Computed values

HSE06 hybrid DFT run on MgCd2HgSe4 (I-42m) finished: lattice constant a = 6.096 angstrom, length of lattice vector c = 12.23 angstrom, ρ = 5.593 g/cm3, mean nearest-neighbour distance = 2.612 angstrom, smallest first-neighbour distance of cadmium = 2.657 angstrom, longest Cd bond length in the first coordination shell = 2.657 angstrom
optB88-vdW run on LaAg (Pm-3m), at the lattice parameters of LaIn finished: density of states within about 0.2 eV of the Fermi energy = 1.136 states/eV per atom, mean carrier speed at the Fermi energy = 4.110 10⁵ m/s
DFT (PBEsol) run on MnFe2Al (Fm-3m) (remark: not the ground state; without LO-TO splitting) finished: ω_max(Γ) = 386 cm-1
HSE06+D3 run on GaTe (R-3m), on the lattice of GaSe finished: calculated Eg^dir = 2.777 eV; vs expt.: GaTe (P63/mmc): smallest direct gap = 1.45 eV (film, optical transmission)
DFT (PBEsol) run on TiPtCuAl (F-43m), at the lattice parameters of TiNiCuAl (remark: doubtful) finished: electrical resistivity at 300 K = 132.4 μΩ·cm
PET-OMat-S (machine-learned potential) run on Ti3RuCd2 (P4/mmm) finished: V/N = 17.6 Å^3/atom
DFT-LDA run on Ca2SSe (R-3m), +0.75% uniaxial strain along [0001] finished: V/N = 23.0 Å^3/atom
DFT-LDA run on rhombohedral bismuth ferrite finished: largest on-site spin moment = 3.840 μ_B; vs expt.: ordered moment = 3.7 μB (perovskite, for Fe, neutron diffraction)
DFT (PBEsol) run on scheelite-type yttrium orthovanadate finished: V/N = 11.6 Å^3/atom; vs expt.: YVO4 (I41/amd): volume = 13.28 Å³/atom (diffraction)
PET-MAD-S 1.6 (machine-learned potential) run on ordered Mg0.75Hg0.25S (P-43m) finished: speed of sound (longitudinal, polycrystalline) = 4.824 km/s, aggregate shear-wave velocity VS = 2.309 km/s, Debye characteristic temperature from elastic data = 269.9 K
DFT (PBEsol) run on InGaAl2N4 (Amm2) finished: formation energy = -0.85 eV per atom
optB88-vdW run on LaIr (R-3m) (remark: doubtful) finished: mean carrier speed at the Fermi energy = 2.202 10⁵ m/s